Within DFT-HSE06, NiRu2W (P4/mmm, #123) is found to have an energy of formation of 0.0 eV per atom.
AlBInSb3 (Pmn21, #31) was studied in PET-OMAD-S (machine-learned potential) (remark: without LO-TO splitting), where its top optical phonon equals 513 cm⁻¹.
Within DFT-r2SCAN, Ge4Nb3TiZr4 (I-42m, #121) is found to have a density of 7.333 g/cm³, a mean distance to the nearest neighbour of 2.754 Å, a lattice constant a of 5.427 Å, a lattice constant c of 15.10 Å, a mean distance from Ti to its 8 nearest neighbours of 2.726 Å and a mean distance from Nb to its 8 nearest neighbours of 2.736 Å.
Within DFT-PBEsol, Hf3Pt2 (P-3m1, #164) is found to have a volume of 21 Å³ per atom.
GaSnTi2 (I-4m2, #119) was studied in DFT-PBEsol, where its resistivity at 300 K equals 30 μΩ cm.
InLuSe2 (R-3m, #166) was studied in AK13, where its hole mass (harmonic mean over directions) equals 0.247 m_e.
GeSe4Si3Th4 (C2/m, #12) was studied in MACE-MPA-0 (machine-learned potential), where its bulk modulus equals 89 GPa.
Within DFT-HSE06, PbHg5S2Te4 (P3m1) (on the lattice of CdHg5S2Te4) is found to have a theoretical smallest direct gap of 0.301 eV.
Within DFT-PBEsol, AsGaIn3P3 (Pm, #6) is found to have a highest zone-centre vibration of the computed cell of 343.9 cm⁻¹ and an energy of mixing from In3GaP4 and In3GaAs4 in the Pmm2 structure of 4.072 meV/atom.
Pb7Sn3 (C2/m, #12) was studied in PET-OMAD-S (machine-learned potential), where its lowest optical phonon at the zone centre (negative if imaginary) equals 23.79 cm⁻¹.
delta′-NNb (P63/mmc, #194) was studied in DFT-HSE06, where its volume equals 10 Å³ per atom. Measurements on NNb (P63/mmc) find a volume of 10.55 Å³/atom (diffraction).
Ag2CaSe4Sn (I-4, #82) was studied in PET-OMat-S (machine-learned potential), where its lowest optical phonon at the zone centre (negative if imaginary) equals 24.71 cm⁻¹.
HgLi2SeSnTe3 (Cm, #8) (+1.6% uniaxial strain along [010]) was studied in DFT-PBEsol (remark: without LO-TO splitting), where its top optical phonon equals 371 cm⁻¹.
MgLa2Y (P4mm) was studied in DFT-PBEsol (remark: without LO-TO splitting), where its top optical phonon equals 205 cm⁻¹.
AlRh2Ti (I4/mmm, #139) was studied in DFT-r2SCAN, where its density of states within about 0.2 eV of the Fermi level equals 0.328 states/eV per atom, its mean Fermi velocity equals 5.407 10⁵ m/s, its Drude plasma energy (mean over directions) equals 4.390 eV, its Drude plasma energy (along c) equals 7.243 eV, its resistivity times mean free path, ρλ (mean over directions) equals 14.81 10⁻¹⁶ Ω m² and its resistivity times mean free path, ρλ (in the basal plane) equals 85.24 10⁻¹⁶ Ω m².
Within evGW0@r2SCAN, BaMgO8S2 (R-3, #148) is found to have a theoretical band gap of 9.6 eV.
BInSb2 (P-4m2, #115) (+2% uniaxial strain along [100], other dimensions held) was studied in DFT-PBEsol, where its lowest optical phonon at the zone centre (negative if imaginary) equals 26.01 cm⁻¹.
Within DFT-PBEsol, SrAl2S4 (I422) (remark: doubtful: two programs disagree under PBEsol) is found to have a hole mass (harmonic mean over directions) of 1.333 m_e.
Within DFT-PBEsol, Ag2In2SSeTe2 (C2, #5) is found to have an energy of formation of -0.3 eV per atom.
N3VW2 (Cm, #8) (on the lattice of TaW2N3) was studied in DFT-r2SCAN, where its electron-phonon coupling constant λ equals 1.051 and its electrons' mean free path at 300 K equals 2.338 nm.
AlCu2InSe4 (I-42m, #121) was studied in DFT-PBEsol, where its volume equals 23 Å³ per atom.
Within DFT-PBEsol, GeNb3Ta2 (R-3m, #166) is found to have a lowest optical phonon at the zone centre (negative if imaginary) of 78.67 cm⁻¹, a resistivity from phonons at 300 K (in the basal plane) of 55.38 μΩ cm, a resistivity from phonons at 300 K (along c) of 53.84 μΩ cm, an electron-phonon coupling constant λ of 0.887 and an electrons' mean free path at 300 K of 2.272 nm.
Within DFT-PBEsol, BPSi2 (I-42d, #122) is found to have a bulk modulus of 124 GPa.
PbSe2 (I4/mcm, #140) was studied in SevenNet-l3i5 (machine-learned potential) (remark: without LO-TO splitting), where its top optical phonon equals 228 cm⁻¹.
ZnZr5 (P-62m, #189) was studied in HISS, where its theoretical band gap equals 0.0 eV.
Within DFT-HSE06, MgS2Se2Zn3 (C2, #5) is found to have a theoretical band gap of 3.1 eV.
Within DFT-r2SCAN, AlNSc3 (Cmmm, #65) is found to have an electron-phonon coupling constant λ of 0.285 and an electrons' mean free path at 300 K of 4.899 nm.
Au4Ga3Hf4In (P-43m, #215) (at 1 GPa) was studied in DD-r2SCANH, where its theoretical band gap equals 0.8 eV.
Within DFT-PBEsol, ZrSnS4 (I-4) (remark: doubtful) is found to have a hole mass (harmonic mean over directions) of 1.053 m_e.
Within DFT-r2SCAN, ZrAu5Sb (P4/mmm) is found to have a density of 13.87 g/cm³, a mean distance to the nearest neighbour of 2.913 Å, a lattice constant a of 4.218 Å, a lattice constant c of 8.059 Å and a mean distance from the Au site to its first shell of neighbours of 2.945 Å.
Within PET-OMat-S (machine-learned potential), TiNbGeC (P-3m1) is found to have an energy of formation of -0.7 eV per atom.
CuIr2Sn (Fm-3m, #225) was studied in PET-OMat-S (machine-learned potential), where its lowest optical phonon at the zone centre (negative if imaginary) equals 117.0 cm⁻¹.